Benchmark for Y2BiO2 (I4/mmm)

### Band gap
| source | value | notes |
|---|---|---|
| experiment | 0 eV | a metal, no gap |
| HSE06 | 0.00 eV | calculated |
| LAK | 0.00 eV | calculated |
| r²SCAN-L | 0.00 eV | calculated |
| LDA | 0.00 eV | calculated |
| HISS | 0.00 eV | calculated |
| GGA-PBE | 0.00 eV | calculated |
| GGA-PBEsol | 0.00 eV | calculated |
| AM05 | 0.00 eV | calculated |
| HSE12s | 0.00 eV | calculated |
| PBEsol+SOC | 0.00 eV | calculated |
| rMS-RPBEl | 0.00 eV | calculated |
| revTPSS | 0.00 eV | calculated |
| r²SCAN | 0.00 eV | calculated |
| mBEEF | 0.00 eV | calculated |

### Debye temperature
| source | value | notes |
|---|---|---|
| experiment | 256 K | polycrystal, calorimetric, nominal x = 1.6 sample, low-temperature fit, specific heat |
| GGA-PBEsol | 284.7 K | calculated |
| HSE06 | 271.7 K | calculated |
| r²SCAN | 279 K | calculated |
| MACE-MPA-0 (machine-learned potential) | 241.4 K | calculated |

### Lattice constant c
| source | value | notes |
|---|---|---|
| experiment | 13.25 Å | powder |
| experiment | 13.236 Å | ThCr2Si2 type, polycrystal, nominal O content x = 1.1, reductive, powder XRD Rietveld |
| experiment | 13.25 Å | ThCr2Si2 type, polycrystal, as-synthesized sample A, powder XRD Rietveld |
| r²SCAN | 13.49 Å | calculated |
| GGA-PBE | 13.58 Å | calculated |
| GGA-PBEsol | 13.35 Å | calculated |